Simulation summary

compound; space group; case; method; remark; result; experiment
AsGa3N4; R3m; -; HSE06; doubtful; calculated smallest valence-to-conduction band gap at the same k-point 0.561 eV; -
Hf2N3Na; P-3m1; -; DSH; -; calculated smallest valence-to-conduction band gap at the same k-point 4.033 eV; -
monoclinic NiP2; -; +1.5% biaxial strain in the (010) plane; M06-SX; doubtful: the k-points may have missed a band edge, or a crossing of bands; calculated smallest valence-to-conduction band gap at the same k-point 2.048 eV; unstrained NiP2 (C2/c): optical gap 0.73 eV (300 K, direct)
ordered Zr0.5Ti0.5O2; C2; -3% biaxial strain in the (001) plane; evGW0@PBEsol; -; calculated smallest valence-to-conduction band gap at the same k-point 5.047 eV; unstrained Zr0.5Ti0.5O2 (alloy, Pbcn): band gap 3.65 eV (diffuse reflectance at room temperature)
w-BN; P6_3mc; -2.4% uniaxial strain along [1-100]; GFN1-xTB (tight binding); -; calculated smallest valence-to-conduction band gap at the same k-point 9.446 eV; BN (hexagonal (h-BN), P63/mmc): smallest direct gap 6.45 eV (film, doped, 300 K, photocurrent excitation spectroscopy)
BiInO4; P2/c; +3% biaxial strain in the (001) plane; HSE06; -; "calculated smallest valence-to-conduction band gap at the same k-point 1.115 eV; strain-induced change in total energy 16.16 meV/atom; avg. in-plane stress (+ = tension) 6.351 GPa"; -
RbLiSO4; F-43m; on the lattice of CsLiSO4; B1WC; -; calculated smallest valence-to-conduction band gap at the same k-point 6.620 eV; -
Na2CN2; C2/m; -; r²SCAN; -; calculated smallest valence-to-conduction band gap at the same k-point 4.049 eV; -
ordered InP0.4As0.6; Cm; at 6 GPa; HSE06; -; calculated smallest valence-to-conduction band gap at the same k-point 1.206 eV; InP0.4As0.6 (alloy, F-43m): band gap 0.79 eV (film, 77 K, photoluminescence)
CdF4In2; I4/mmm; +3.6% biaxial strain in the (001) plane; MS-PBEl; -; calculated smallest valence-to-conduction band gap at the same k-point 1.386 eV; -
Cl6PtS2; P-1; at 4 GPa; DD-PBE0; -; calculated smallest valence-to-conduction band gap at the same k-point 3.204 eV; -
AlP; P42/mnm; -; HSE06; -; calculated smallest valence-to-conduction band gap at the same k-point 2.597 eV; AlP (zincblende, F-43m): smallest direct gap 3.63 eV (at zone centre, extrapolated to 0 K)
ordered InP0.6As0.4; C2; -; r2SCAN+SOC; -; calculated smallest valence-to-conduction band gap at the same k-point 0.587 eV; InP0.6As0.4 (alloy, F-43m): band gap 0.93 eV (film, 4 K, photoluminescence)
Ba2PtO4; Pbam; -; revM11; -; calculated smallest valence-to-conduction band gap at the same k-point 7.869 eV; -
rock-salt CsF; Fm-3m; -; GW (G0W0@PBE); -; calculated smallest valence-to-conduction band gap at the same k-point 8.532 eV; -
MgHgO2; R-3m; +2% uniaxial strain along [1-100]; HSE06; -; "calculated smallest valence-to-conduction band gap at the same k-point 3.652 eV; strain-induced change in total energy 1.914 meV/atom; uniaxial stress (tension positive) 2.483 GPa"; -